First-principles data

* TaPd2Ga (P4/mmm, no. 123): OFR2 average volume per atom 15 Å³ per atom
* Ta3MoZn2C2 (P3m1, no. 156): PBEsol wavenumber of the lowest-lying optical phonon at the Brillouin zone centre (negative if imaginary) 57.66 cm⁻¹, e-ph resistivity at 300 K (I ∥ ab) 33.11 micro-ohm cm, 300 K lattice-scattering resistivity along c 62.12 micro-ohm cm, electron-phonon mass enhancement parameter λ 0.286, electronic MFP λe (T = 300 K) 7.701 nm
* Be2Mg3Se5 (R3m, no. 160): PBEsol ΔEf -1.0 eV per atom
* magnesium indium telluride (P-42m, no. 111): PBEsol directional harmonic mean hole mass ⟨1/mh*⟩⁻¹ 0.286 mₑ, Voigt–Reuss–Hill shear modulus 13.56 GPa, Hill Young's modulus EH 34.86 GPa, second-order elastic constant C11 41.13 GPa, second-order elastic constant C12 26.15 GPa
* NbTaW2Si2 (Fmm2): PET-OMat-S (machine-learned potential) wavenumber of the lowest-lying optical phonon at the Brillouin zone centre (negative if imaginary) 104.4 cm⁻¹
* Cd3Zn3S2Te4 (P3m1, no. 156), under +2.25% shear between [1-100] and [0001]: HSE06 (remark: without LO-TO splitting) ω_max(Γ) 313 cm⁻¹
* AgCu2GaO4 (I-42m, no. 121): PBEsol (remark: without LO-TO splitting) ω_max(Γ) 581 cm⁻¹
* alpha-divanadium pentoxide, (100)-plane biaxial strain: +3%, cell clamped out of plane: PBEsol (remark: without LO-TO splitting) ω_max(Γ) 1036 cm⁻¹; vs measured: unstrained V2O5 (Pmmn): highest zone-centre phonon 992 cm⁻¹ (Raman spectroscopy)
* ordered AlAs0.5Sb0.5 (P-4m2, no. 115), [110] axis strained uniaxially by -0.5%: MS2 strain energy 0.142 meV per atom, longitudinal stress in uniaxial tension (+) or compression (−) -0.343 GPa
* MnIrBr6 (R-3): r2SCAN+rVV10 average volume per atom 25 Å³ per atom
* Mn2AlGe (I4mm): AM05 (remark: doubtful: it includes the strain energy of another functional's geometry) ΔEf -0.2 eV per atom
* Hf2TiS6 (P-3m1, no. 164), biaxially strained by +2% in the (0001) plane: DD-RSH-CAM calculated band gap 1.6 eV
* BaSr2CaPd (P4/mmm): HSE06 (remark: doubtful: it includes the strain energy of another functional's geometry) ΔEf -0.3 eV per atom
* AgHg2ScSe4 (I-42m), on the lattice of AgHg2AlSe4: HSE06 calculated band gap 1.5 eV
* ordered Sc0.25Al0.75N (P3m1, no. 156), biaxially strained by +1% in the (0001) plane: PBEsol average volume per atom 11 Å³ per atom
* TaW5 (Cmmm, no. 65), P = 1.5 GPa: HSE06 average volume per atom 16 Å³ per atom